Calculations on rhombohedral Mg4 O5 Se3 in R3 with DFT-PBEsol yield a low-frequency dielectric constant of 25. With DFT-PBEsol, we obtain for monoclinic Al1 Cu2 In1 O4 in C2/m (remark: doubtful) a low-frequency dielectric constant of 9. With DFT-PBEsol, we obtain for cubic rubidium magnesium chloride in Pm$\bar{3}$m a low-frequency dielectric constant of 10. With DFT-PBEsol, we obtain for tetragonal Ag2 Mg1 S4 Si1 in I$\bar{4}$2m (at 2 GPa) a low-frequency dielectric constant of 8. With DFT-PBEsol, we obtain for rhombohedral calcium titanate in R3c a low-frequency dielectric constant of 53. Experimentally, CaTiO3 (perovskite, Pnma) has a static permittivity of 165 (298 K). Calculations on monoclinic Ca2 Mg4 S5 Te1 in C2/m with DFT-PBEsol yield a low-frequency dielectric constant of 17. With DFT-PBEsol, we obtain for Ca6SSe3Te2 in C2/m a low-frequency dielectric constant of 13. Calculations on monoclinic ordered Sc$_{0.25}$Al$_{0.75}$N in Pm with DFT-PBEsol yield a low-frequency dielectric constant of 10. As measured, Sc0.25Al0.75N (wurtzite, P63mc) has a static permittivity of 12.5 (film, along c, impedance spectroscopy). With r2SCAN+D3(BJ), we obtain for Hf3TiO8 in C2/m (-2.4% biaxial strain in the (001) plane, other dimensions held) a low-frequency dielectric constant of 38. With DFT (r2SCAN), we obtain for YAlO3 in Pnma (-1.6% biaxial strain in the (001) plane) a low-frequency dielectric constant of 16. Experiment gives unstrained YAlO3 (Pnma) a static permittivity of 16 (298 K). With DFT (r2SCAN), we obtain for tetragonal Ag1 F1 Pb1 Te1 in P4/nmm (at 3 GPa) a low-frequency dielectric constant of 53. Calculations on tetragonal F4 Mg1 Rb1 Tl1 in I4mm (biaxially strained by +1.2% in the (001) plane) with r2SCAN+D4 yield a low-frequency dielectric constant of 14. Calculations on La3O4I in P4/mmm with SG4 yield a low-frequency dielectric constant of 18. With DFT (r2SCAN), we obtain for tetragonal Cs1 Li1 O2 Zn1 in I$\bar{4}$m2 a low-frequency dielectric constant of 13. Calculations on tetragonal Ga1 Li2 S4 Tl1 in I$\bar{4}$ with DFT-PBEsol yield a low-frequency dielectric constant of 10. With r2SCAN+D3(BJ)-ATM, we obtain for orthorhombic Be2 N3 P1 in Cmc2$_1$ (under uniaxial strain of -0.75% in the [001] direction) a low-frequency dielectric constant of 9. With DFT-PBEsol, we obtain for monoclinic As1 Ga2 In2 P3 in C2 (remark: doubtful) a low-frequency dielectric constant of 14. Calculations on BeO in P42/mnm with DFT-PBEsol yield a low-frequency dielectric constant of 7. Measurements on BeO (P63mc) find a static permittivity of 6.8 (ceramic, at 1 MHz). Calculations on Cd2PbS2Te in Imm2 with DFT-PBEsol (remark: doubtful: it relaxed to a cell whose proportions differ from the given one's by over 8%) yield a low-frequency dielectric constant of 17. With DFT-PBEsol, we obtain for Mg3ZnSe4 in Cmmm (remark: doubtful) a low-frequency dielectric constant of 30. With DFT (r2SCAN), we obtain for CaPb3Ga4O10 in P1 a low-frequency dielectric constant of 47. With DFT (r2SCAN), we obtain for BaLa2HfO6 in R3 (on the lattice of SrLa2HfO6) a low-frequency dielectric constant of 17. Calculations on Na2ScSbTe4 in P2/m with DFT (r2SCAN) yield a low-frequency dielectric constant of 30. Calculations on Mg2SnSiAs4 in I-4 with DFT (r2SCAN) yield a low-frequency dielectric constant of 12. With DFT (r2SCAN), we obtain for Cd2AlAsN4 in Pmn21 (remark: doubtful) a low-frequency dielectric constant of 11. Calculations on Cs2NaIrCl6 in Fm-3m with DFT-PBEsol yield a low-frequency dielectric constant of 7. Calculations on orthorhombic Al3 As1 Ga2 P4 in Imm2 ((010) plane strained biaxially by +2.4%, remaining dimensions unchanged) with DFT (r2SCAN) yield a low-frequency dielectric constant of 11. With DFT-PBEsol, we obtain for tetragonal ordered Na$_{0.5}$K$_{1.5}$S in P$\bar{4}$m2 a low-frequency dielectric constant of 7. With DFT (r2SCAN), we obtain for trigonal Cd1 K1 Li1 O2 in P3m1 a low-frequency dielectric constant of 9. With DFT-PBEsol, we obtain for orthorhombic O8 Pb1 Si2 Sn1 in Cmm2 (remark: doubtful) a low-frequency dielectric constant of 21. With DFT (r2SCAN), we obtain for tetragonal Ag1 In1 Mg2 Se4 in I$\bar{4}$2m ((100) plane strained biaxially by +1.5%, remaining dimensions unchanged) a low-frequency dielectric constant of 8. Calculations on hexagonal As1 Ca1 Ga1 O1 in P6$_3$mc (using the CaAlAsO cell parameters) with r2SCAN+D3(BJ)-ATM yield a low-frequency dielectric constant of 13.